r2SCAN+rVV10 run on C7H8KNO3 in P21/c finished: average QTAIM charge of K = 0.88 e, average QTAIM charge of C = 0.27 e, average QTAIM charge of O = -1.29 e, average QTAIM charge of N = -1.25 e, average QTAIM charge of H = 0.29 e
r2SCAN shifted to the HSE06 gap run on BaGe4O9 in P321, no. 150 finished: refractive index in the long-wavelength limit = 1.76, electronic contribution to the dielectric constant = 3.10, n(589 nm) = 1.78, long-wavelength birefringence = 0.009, birefringence value (Δn) at λ = 589 nm = 0.008, Abbe number Vd = 52 [observed: refractive index 1.783 (at 589 nm, along c, polarizing microscope)]
r²SCAN run on Os in P63/mmc finished: average QTAIM charge of Os = 0.00 e
r²SCAN run on C36 TaCo2 in P63/mmc, no. 194 finished: mean Bader basin volume V_Bader of Ta = 14.6 Å³, mean Bader basin volume V_Bader of Co = 12.0 Å³
r²SCAN run on MgAg6Ga8 in R-3, no. 148 finished: (ρλ)_max (worst transport axis) = 20.8 ×10⁻¹⁶ Ω m²
r²SCAN run on LaEuH5 in I41md, no. 109 finished: imaginary dielectric function ε2 (interband only) at 0.5 eV = 8.8, imaginary dielectric function ε2 (interband only) at 0.75 eV = 4.7, imaginary dielectric function ε2 (interband only) at 1 eV = 4.1, imaginary dielectric function ε2 (interband only) at 1.25 eV = 2.0, imaginary dielectric function ε2 (interband only) at 1.5 eV = 1.2, imaginary dielectric function ε2 (interband only) at 2 eV = 2.2
r²SCAN run on Hf2Co3Ru in P63/mmc, no. 194 finished: electric field gradient Vzz at Hf = 1.31 ×10²¹ V/m², ηQ(Hf) = 0.00, absolute value of the nuclear quadrupole coupling constant of hafnium = 107 MHz, max. NQR freq. (Hf) = 22.8 MHz, electric field gradient Vzz at Co = 0.90 ×10²¹ V/m², ηQ(Co) = 0.24
r2SCAN+rVV10 run on LaPo2 in P4/nmm, no. 129 finished: nearest-neighbour Po–Po distance = 3.31 angstrom, shortest La–Po bond length = 3.40 angstrom
r2SCAN+U run on MnFeNb4O12 in P21, no. 4 finished: Mn 3d orbital occupancy per atom = 5.1, manganese 3d band centre (filled states only, valence band top at zero) = -2.70 eV, Fe 3d orbital occupancy per atom = 6.1, iron 3d band centre (filled states only, valence band top at zero) = -3.38 eV, Nb 4d orbital occupancy per atom = 2.5, niobium 4d band centre (filled states only, valence band top at zero) = -5.34 eV
r²SCAN run on SrMgZn2O4 in I-42m finished: shortest Mg–O bond length = 1.96 angstrom, shortest Zn–O bond length = 2.01 angstrom, shortest Sr–O bond length = 2.44 angstrom
r2SCAN+U run on LaCoTeO6 in P312, no. 149 finished: ab-plane hole mass = 5.2 m0, m*h,∥c = 3.7 m0
r²SCAN run on SrTaO2N in Ima2, no. 46 finished: dE_g/dP = 9.0 meV/GPa, calculated volume deformation potential of the band gap aV = -1.72 eV, calculated logarithmic volume derivative of the minimum direct bandgap = -2.15 eV, bulk modulus under hydrostatic loading = 191 GPa